Computed values

1. B-V2O5 [C2/c], Cl dopant on an O site (site 1 of 3), 3.33% Cl doping: DD-PBE0 calculated widest DOS gap near the Fermi level E_F 1.506 eV, maximum spin magnetic moment on a single atom 0.462 Bohr magnetons; vs observed: undoped V2O5 (Pmmn): band gap = 2.06 eV (powder, diffuse reflectance)